Simulation summary

When scheelite-type PbWO4 (I41/a) is calculated with HSE06, the computed smallest direct gap is 4.637 eV. Measurements on it find an optical gap of 4.3 eV (exciton peak from polarized reflectivity).